First-principles data

RPBE gives the (001) surface plane of copper monotelluride in P4/nmm, tetragonal a CO adsorption energy (RPBE) of -0.02 eV, a COOH adsorption energy (RPBE) of 0.82 eV and a difference in adsorption energies ΔΔE_ads(CO − COOH) at the RPBE level of -0.84 eV.
HSE predicts that ZnMg5O6 in C2/m, monoclinic has a calculated Eg^dir of 5.94 eV.
HSE gives BiAsO4 in I41/a a net spin moment of 0.00 μB per atom.
GGA-PBEsol predicts that Sn29Ni16La12Sr2Ba2Sb3 in Cmm2, orthorhombic has a net spin moment of 0.00 μB per atom.
r²SCAN predicts that the (111) surface plane of Al2FeTc in Fm-3m, cubic has a γ_surf of 2.02 J/m^2.
HSE predicts that AlMnCaO4 in Pnma, orthorhombic has a calculated Eg^dir of 2.57 eV.
r²SCAN+rVV10 gives In2Mg3Cl8 in R-3m, rhombohedral a formation enthalpy of -1.82 eV atom⁻¹.
optB86b-vdW gives ZrSe5 in Cmcm a calculated E_gap of 0.00 eV.
GGA-PBEsol gives AlTa2Zr3C in Fd-3m, cubic a shear modulus of elasticity of 56 GPa and a Young's modulus of elasticity of 150 GPa.
HSEsol predicts that Mg24Tl2Te13Se13 in R3, rhombohedral has a V/N of 29.8 Å³/atom.
r²SCAN+rVV10 predicts that Zn2Cd7S8Cl2 in P-4m2, tetragonal has a net spin moment of 0.00 μB per atom.
r²SCANh gives Al16Ga15Ge2As31 in R3m, rhombohedral a V/N of 22.8 Å³/atom.
the study of doping limits (r²SCAN+rVV10, against HSE06's band edges) gives CaCsSb in P4/nmm, tetragonal a p-type doping limit relative to the valence band maximum of 0.00 eV and an n-type doping limit below the conduction band minimum of -0.45 eV.
r²SCAN gives a neutral N vacancy in Zr11SnN16 in Pm (N-rich) an energy of formation of 1.94 eV.
PBEsol ΔSCF, scaled to measurement gives barium aluminate in P6322, hexagonal (remark: in a strongly distorted host) an estimated lowest 4f→5d absorption energy of Ce³⁺ of 3.99 eV.
In experiments on SnS2 (berndtite, P-3m1), the bulk modulus is 29 GPa (single crystal, linear P-V fit to 5 GPa, static compression). r²SCAN+rVV10 predicts that SnS2 in I-42d has a compression modulus of 19 GPa.